{"compound": "(100)-oriented KCuS2 surface", "space_group": "Cmcm, orthorhombic", "system": "film 8.1 angstroms in thickness", "method": "PBEsol", "ionization potential (IP) [eV]": 4.7}
{"compound": "SnAsSe3", "space_group": "R-3, rhombohedral", "system": "sheet, 2-layer", "method": "HSE06@PBE", "ionization potential (IP) [eV]": 5.4}
{"compound": "ZrCoBi", "space_group": "F-43m", "system": "(110) surface, 8.7 Å film", "method": "PBEsol", "ionization potential (IP) [eV]": 4.1}
{"compound": "(100)-oriented HfWO4 surface", "space_group": "P2_1, monoclinic", "system": "film 9.8 angstroms in thickness", "method": "PBE", "ionization potential (IP) [eV]": 4.5}
{"compound": "YIn2GaN4", "space_group": "Cm", "system": "(010) surface, 7.1 Å film", "method": "PBE", "ionization potential (IP) [eV]": 4.5}
{"compound": "akimotoite (magnesium metasilicate)", "system": "(0001) facet, film 13.7 angstroms in thickness", "method": "PBE", "ionization potential (IP) [eV]": 5.1}
{"compound": "(010)-oriented tantala surface", "space_group": "Cmmm, orthorhombic", "system": "film 13.0 angstroms in thickness", "method": "LDA", "ionization potential (IP) [eV]": 5.9}
{"compound": "2H-tungsten disulphide", "system": "sheet, 3-layer", "method": "LDA", "ionization potential (IP) [eV]": 5.5, "experiment": "WS2 (R3m): ionisation energy = 5.74 eV (film, 1 layer)"}
{"compound": "(010)-oriented In2Ga2P3Bi surface", "space_group": "Cm, monoclinic", "system": "film 6.1 angstroms in thickness", "method": "PBEsol", "ionization potential (IP) [eV]": 4.8}
{"compound": "(11-20)-oriented InGaPSb surface", "space_group": "R3m, rhombohedral", "system": "film 8.6 angstroms in thickness", "method": "PBE", "ionization potential (IP) [eV]": 4.8}
{"compound": "MgNb2O6", "space_group": "P-421m", "system": "(100) surface, 9.5 Å film", "method": "PBE", "ionization potential (IP) [eV]": 7.7}
{"compound": "Rb2S", "space_group": "Pnma", "system": "(010) surface, 5.0 Å film", "method": "SCAN", "ionization potential (IP) [eV]": 2.2}
{"compound": "(010)-oriented ordered ZnS0.5Se0.5 surface", "space_group": "Cm, monoclinic", "system": "film 3.9 angstroms in thickness", "method": "PBE", "ionization potential (IP) [eV]": 5.8}
{"compound": "(100)-oriented MgPbO2 surface", "space_group": "P4/nmm, tetragonal", "system": "film 6.0 angstroms in thickness", "method": "PBE+D3(BJ)", "ionization potential (IP) [eV]": 4.6}
{"compound": "aluminum nitride", "system": "(110) film, ~9 Å thick, outermost Al replaced by Ga", "method": "r2SCAN", "ionization potential (IP) [eV]": 4.7}
{"compound": "rutile HfO2", "space_group": "P42/mnm", "system": "(001) surface, 4.8 Å film", "method": "PBE", "ionization potential (IP) [eV]": 4.7}
{"compound": "Hf3Se5S", "system": "Te substituting for S in a sheet, 1 in 4", "method": "r2SCAN", "ionization potential (IP) [eV]": 5.9}
{"compound": "LiScS2", "space_group": "R-3m", "system": "(11-20) surface, 7.4 Å film", "method": "HSE06", "ionization potential (IP) [eV]": 6.1}
{"compound": "Ge4SSeTe2", "space_group": "Pm, monoclinic", "system": "sheet, 2-layer", "method": "HSE06@PBE", "remark": "doubtful", "ionization potential (IP) [eV]": 4.4}
{"compound": "stannous oxide", "system": "sheet", "method": "PBEsol", "remark": "doubtful: the cells may differ in a second way, such as a distortion that only some of them made, so their differences needn't come from the stated change", "ionization potential (IP) [eV]": 5.4}
{"compound": "SiGe3", "space_group": "Imm2", "system": "(010) surface, 13.1 Å film, hydrogen-capped", "method": "optB86b-vdW", "ionization potential (IP) [eV]": 4.4}
{"compound": "wurtzite ZnS", "space_group": "P63mc", "system": "(11-20) surface, 7.6 Å film", "method": "HSE06@PBE", "ionization potential (IP) [eV]": 7.0, "experiment": "ZnS (phase not stated): ionisation energy = 7.6 eV"}
{"compound": "TiSn2S6", "system": "sheet", "method": "HSE06", "remark": "doubtful: the step to a band edge, which was taken from another method's bands, may not hold here", "ionization potential (IP) [eV]": 7.0}
{"compound": "(010)-oriented Al5InP3As3 surface", "space_group": "Cm, monoclinic", "system": "film 6.0 angstroms in thickness", "method": "HSE06@PBE", "ionization potential (IP) [eV]": 5.9}